Computed values

- Ba2YInSe5 in No. 36: HSE06+D3 formation enthalpy -1.9 eV/atom
- indium(III) chloride (InCl3) in No. 12: r2SCAN meta-GGA formation enthalpy -1.4 eV/atom; vs expt.: formation enthalpy = -1.392 eV/atom (298 K)
- KLuW2O8 in C2/c: vdW-DF3-opt2 formation enthalpy -2.7 eV/atom
- D03 Fe3Ga: vdW-DF-cx formation enthalpy -0.1 eV/atom
- iseite (Mn2Mo3O8): optB86b-vdW formation enthalpy -2.0 eV/atom
- tongbaite (chrome carbide): r2SCAN+rVV10 formation enthalpy 0.0 eV/atom; vs expt.: formation enthalpy = -87.8 kJ/mol (orthorhombic, 298 K)
- Pd2Si in P-62m: GGA-PBEsol formation enthalpy -0.8 eV/atom; vs expt.: formation enthalpy = -240 kJ/mol, or -0.828 eV/atom (298 K)
- CoPt3 in No. 221: vdW-DF2 formation enthalpy -0.1 eV/atom
- HoAu3 in No. 59: GGA-PBE formation enthalpy -0.7 eV/atom
- stibnite antimony trisulfide in No. 62: r2SCAN+D4 formation enthalpy -0.3 eV/atom; vs expt.: formation enthalpy = -34.656 kcal/mol (antimonite, 298 K)
- L12 Mn3Ir in No. 221: B3LYP formation enthalpy -0.4 eV/atom
- L12 Fe3Pt in No. 221: r2SCAN meta-GGA formation enthalpy -0.2 eV/atom
- X2 phase yttrium orthosilicate: GGA-PBEsol formation enthalpy -3.4 eV/atom; vs expt.: formation enthalpy = -2868 kJ/mol, or -3.716 eV/atom (high-temperature drop solution calorimetry)
- rhombohedral antimony telluride in No. 166, on the r2SCAN+rVV10 structure: RPA formation enthalpy -0.1 eV/atom; vs expt.: formation enthalpy = -58.9 kJ/mol (at 298 K, by electromotive force measurements)
- Sm2Mn3Sb4S12 in C2/m: PBE+U formation enthalpy -0.9 eV/atom
- CeCu2Si2 in No. 139: HSEsol formation enthalpy -0.7 eV/atom
- cubic scandium oxide: vdW-DF-cx formation enthalpy -3.7 eV/atom; vs expt.: formation enthalpy = -3.951 eV/atom (298 K)
- cubic perovskite barium iridate: r2SCAN+rVV10, corrected for spin-orbit coupling formation enthalpy -1.8 eV/atom
- antimony selenoiodide (SbSeI) in No. 62: vdW-DF2 formation enthalpy -0.3 eV/atom; vs expt.: formation enthalpy = -22.3 kcal/mol (vapour pressure measurement)
- rock-salt PbSe in Fm-3m: MACE-MPA-0 (a learned potential that was trained on PBE), at its own relaxed structure and not DFT's formation enthalpy -0.6 eV/atom; vs expt.: formation enthalpy = -102.9 kJ/mol (298 K)
- beta-alumina (NaAl11O17): rev-vdW-DF2 formation enthalpy -3.1 eV/atom
- L21 Pd2TiIn: HSE06+D3 formation enthalpy -0.7 eV/atom
- orthorhombic barium iodide: DFT-LDA formation enthalpy -1.8 eV/atom; vs expt.: formation enthalpy = -602 kJ/mol (298 K)
- YNiGe3 in No. 65: HSE06 hybrid DFT formation enthalpy -0.6 eV/atom
- lacunar spinel GaV4Se8 in No. 216: rev-vdW-DF2 formation enthalpy -0.7 eV/atom
- ZnSc2S4 thiospinel: GGA-PBE formation enthalpy -1.6 eV/atom
- Ag6Mo10O33 in No. 2: HSE06+D3 formation enthalpy -1.5 eV/atom
- GdPd3 in No. 221: GGA-PBE formation enthalpy -0.8 eV/atom; vs expt.: formation enthalpy = -319 kJ/mol (powder, direct synthesis calorimetry)
- La5Si3 in No. 140: B3LYP formation enthalpy -0.6 eV/atom
- barium titanium germanate (Ba2TiGe2O8) in No. 35: r2SCAN0 formation enthalpy -2.7 eV/atom
- AgAsSe2 in No. 166: HSE06+D3 formation enthalpy -0.1 eV/atom; vs expt.: AgAsSe2 (phase not stated): formation enthalpy = -54.4 kJ/mol (298 K, EMF)
- Y-cesium tin iodide: BLYP formation enthalpy -1.0 eV/atom